Simulation summary

MS-B86bl predicts that MgSc2Se4 in P-42m has a volume of 30.7 Å³/atom.
PBEsol gives Sr2Ti2Bi2OF2 in I4/mmm a volume of 19.8 Å³/atom.
rVV10 predicts that C14H8Se2 in P2_1/c (-1% equibiaxial strain in (100)) has a volume of 11.3 Å³/atom. In experiments on unstrained C14H8Se2 (P21/c), the volume is 12.07 Å³/atom (298 K, diffraction).
r²SCAN gives MoCo in R-3m (remark: not the ground state) a volume of 13.6 Å³/atom.
r2SCAN+rVV10 predicts that C16H11IO in P1 has a volume of 10.8 Å³/atom.
r²SCAN gives CdSnCl6 in R-3 a volume of 25.0 Å³/atom.
PBEsol predicts that cubic ScPb2TaO6 in Fm-3m has a volume of 13.3 Å³/atom.
PET-MAD-S 1.6 (machine-learned potential) predicts that aluminum arsenide in I4/mmm has a volume of 18.3 Å³/atom. As measured, AlAs (F-43m) has a volume of 22.67 Å³/atom (diffraction).
PET-OMat-S+D3(BJ) (machine-learned potential) predicts that AgS2TaO7 in Cmcm (-1.6% biaxial strain in the (100) plane) has a volume of 13.8 Å³/atom.
LDA gives ZrNi2Si2 in I4/mmm a volume of 13.1 Å³/atom. Experiment gives it a volume of 13.61 Å³/atom (diffraction).
r2SCANh gives AgGaGeSe4 in I-4 a volume of 25.4 Å³/atom.
rev-vdW-DF2 predicts that TiPt2S2Se4 in P-3m1 (-1% equibiaxial strain in (0001)) has a volume of 20.5 Å³/atom.
SevenNet-l3i5 (machine-learned potential) gives In4MnPd5 in P4/mmm (remark: not the ground state) a volume of 17.5 Å³/atom.
PBEsol predicts that double perovskite Ba2CdWO6 (P = 3 GPa) has a volume of 14.2 Å³/atom.
LDA predicts that KTaSe2 in P6_3/mmc has a volume of 21.3 Å³/atom.
r2SCAN+SOC predicts that Ti2Cu2WRu3 in P4mm has a volume of 13.9 Å³/atom.
PBEsol predicts that Zr6CN5 in C2/m (+2% uniaxial strain parallel to [010]) has a volume of 12.1 Å³/atom.
PBEsol gives La3YSc2O6 in C2/m a volume of 19.4 Å³/atom.
r²SCAN predicts that KScSeTe in R3m has a volume of 29.3 Å³/atom.
PBEsol predicts that BaTiAs2O8 in P-3 (+3% equibiaxial strain in (0001)) has a volume of 14.9 Å³/atom.
r²SCAN gives CdHg2S2Se in Cmc2_1 (P = 1.5 GPa) a volume of 26.4 Å³/atom.
r²SCAN predicts that MgCd4Zn2Te7 in Imm2 has a volume of 33.0 Å³/atom.
rev-vdW-DF2 gives ReWSe4 in P-3m1 (P = 6 GPa) a volume of 18.5 Å³/atom.
PET-MAD-S 1.6 (machine-learned potential) predicts that Na2ScSbSe2S2 in P2/m has a volume of 23.1 Å³/atom.